DFT (PBE) run on cubic perovskite YAlO3 (Pm-3m, No. 221) finished: atomic volume = 10.2 A^3/atom; vs experimental value: YAlO3 (P63/mmc): volume 12.34 Å³/atom (diffraction)
hybrid DFT (HSE06) run on InGa3Se4 (P3m1) finished: computed bandgap = 1.35 eV
DFT-LDA run on Fe1 Mn1 Ni1 Pt1 (P4mm, No. 99) (remark: doubtful: it relaxed to a cell whose proportions differ from the given one's by over 8%) finished: atomic volume = 11.6 A^3/atom
GLLB-SC run on As1 I3 (R-3, No. 148) finished: hole eff. mass (directional harmonic avg.) = 1.454 m_0
DFT-LDA run on ordered CdBeS1.5Se0.5 (Pmm2, No. 25) finished: formation energy = -0.78 eV/atom
DFT (PBE) run on ordered GaTe0.5Se0.5 (P4/mbm, No. 127) finished: D_calc = 5.463 g cm⁻³, average nearest-neighbour interatomic distance = 2.662 Å, unit-cell parameter a = 8.023 Å, unit-cell parameter c = 6.536 Å
PET-OMAD-S+D3(BJ) (machine-learned potential) run on CuPt-ordered In0.5Ga0.5Sb, 1 GPa finished: lowest zone-centre optic mode frequency (negative when imaginary) = 31.94 cm-1
PET-OMAD-S (machine-learned potential) run on ordered Mg0.375Zn0.625S (Pm, No. 6) finished: atomic volume = 20.4 A^3/atom
DFT (r2SCAN) run on HfZrTi2O8 (C222) finished: unit-cell parameter a = 5.507 Å, b-axis length = 10.11 Å, unit-cell parameter c = 5.507 Å, D_calc = 5.343 g cm⁻³, average nearest-neighbour interatomic distance = 1.985 Å, shortest Zr–neighbor distance in the first coordination shell = 2.035 Å
DFT (PBEsol) run on Al1 Ga1 Ni1 Ru1 (P4mm, No. 99) finished: unit-cell parameter a = 2.987 Å, unit-cell parameter c = 5.653 Å, D_calc = 8.446 g cm⁻³, average nearest-neighbour interatomic distance = 2.531 Å, shortest Ni–neighbor distance in the first coordination shell = 2.519 Å, maximum first-shell bond length around nickel = 2.987 Å
SevenNet-l3i5 (machine-learned potential) run on ordered LiCd0.5Zn0.5F3 (R3, No. 146) finished: GH = 25.50 GPa, Young's modulus (Voigt–Reuss–Hill average) = 65.88 GPa, second-order elastic constant C11 = 96.15 GPa, second-order elastic constant C12 = 42.28 GPa, second-order elastic constant C13 = 32.19 GPa, second-order elastic constant C33 = 74.65 GPa
DFT (PBEsol) run on cubic CsPbF3, uniaxially strained by -1% along [001] (remark: without LO-TO splitting) finished: highest phonon wavenumber at q = 0 (without LO–TO splitting) = 192 cm-1
HSE06@PBE run on ordered Hg0.5Zn0.5Te (P-4m2, No. 115), [001] axis strained by -4.5%, remaining dimensions unchanged finished: computed min. direct gap = 0.974 eV
DFT (PBEsol) run on WC-type NbN (P-6m2), +2% biaxial strain in the (0001) plane finished: lowest zone-centre optic mode frequency (negative when imaginary) = 499.5 cm-1
PW91 run on Co2CuIn (P3m1) (remark: doubtful) finished: spin polarisation near the Fermi level = -50.23 %
DFT (PBE) run on Ge3 V5 (I4/mcm, No. 140) (remark: doubtful: it includes the strain energy of another functional's geometry) finished: formation energy = -0.34 eV/atom; vs experimental value: formation enthalpy -331.8 kJ/mol (tetragonal, 298 K)
PBE+D3(BJ) run on Al5 B1 P6 (Cm, No. 8) (remark: doubtful: it includes the strain energy of another functional's geometry) finished: formation energy = -0.45 eV/atom
DFT (PBEsol) run on ZrTi3N4 (R-3m), -0.8% biaxial strain in the (0001) plane finished: unit-cell parameter a = 3.015 Å, unit-cell parameter c = 29.98 Å, D_calc = 6.140 g cm⁻³, average nearest-neighbour interatomic distance = 2.124 Å, shortest Zr–neighbor distance in the first coordination shell = 2.238 Å, maximum first-shell bond length around zirconium = 2.238 Å
SCAN run on ordered CuGa0.5Al0.5O2 (P-3m1, No. 164), ε_biax = +1.2% in the (0001) plane finished: computed bandgap = 1.59 eV; vs experimental value: unstrained CuGa0.5Al0.5O2 (alloy, R-3m): band gap 2.84 eV (optical absorption)
DFT (PBE) run on RuCo5Ni (Cm) finished: atomic volume = 11.4 A^3/atom
DFT (r2SCAN) run on HfSi5N8 (Pm) finished: average distance from the Hf site to its 4 nearest neighbors = 1.970 Å
rev-vdW-DF2 run on Ir1 O1 S1 (P3m1, No. 156) finished: D_calc = 9.241 g cm⁻³, average nearest-neighbour interatomic distance = 2.196 Å, unit-cell parameter a = 3.329 Å, unit-cell parameter c = 4.499 Å, average distance from the Ir site to its 6 nearest neighbors = 2.218 Å
PET-OMAD-S (machine-learned potential) run on In1 Sc1 Se3 (I-4m2, No. 119) finished: atomic volume = 25.8 A^3/atom
PET-MAD-S 1.6 (machine-learned potential) run on ordered W0.5Mo0.5Si2 (C2/m, No. 12), uniaxially strained by +3% along [001] finished: atomic volume = 13.6 A^3/atom